Simulation summary

Task: estimate the r²SCAN+rVV10 result for orthorhombic Al2SSe2 in Imm2.
Answer: mean atomic volume 23.8 Å³/atom

Task: estimate the r²SCAN+U result for monoclinic F4MnNi in P2.
Answer: mean atomic volume 12.0 Å³/atom

Task: estimate the r²SCAN+rVV10 result for rhombohedral Bi4Ge3Te9 in R-3m.
Answer: enthalpy of formation -0.17 eV/atom

Task: estimate the DFT-PBE result for trigonal BaMg2Sb2 in P-3m1.
Answer: D_calc 4.34 g/cc, ΔE vs. competing phases -117 meV per atom and cohesive energy 2.84 eV/atom
Measurements on it find a density of 4.47 g/cm³ (Al2CaSi2 type, X-ray density).

Q: What does G0W0@r²SCAN give for Rb2Sn2O3 in I213 (gap: G0W0, wavelength: 450, thickness: 500)?
A: The computed G0W0 band gap to which the spectrum is shifted is 2.81 eV.

Q: What does the Hubbard-I limit (on PBEsol, with multiplets scaled to measurement) give for SmPd2Sb2 in P4/nmm?
A: The energy of the unoccupied 4f level above the Fermi level is 0.30 eV and the valency of the lanthanide ion within Hubbard-I is 3.

Task: estimate the DFT-PBE result for trigonal CuIn2Pd2Tb in P-3m1.
Answer: mean atomic volume 19.0 Å³/atom

Task: estimate the DFT (r2SCAN) result for C14 TaV2.
Answer: K_0 211 GPa
Measurements on TaV2 (Fd-3m) find a bulk modulus of 194 GPa (resonant ultrasound spectroscopy).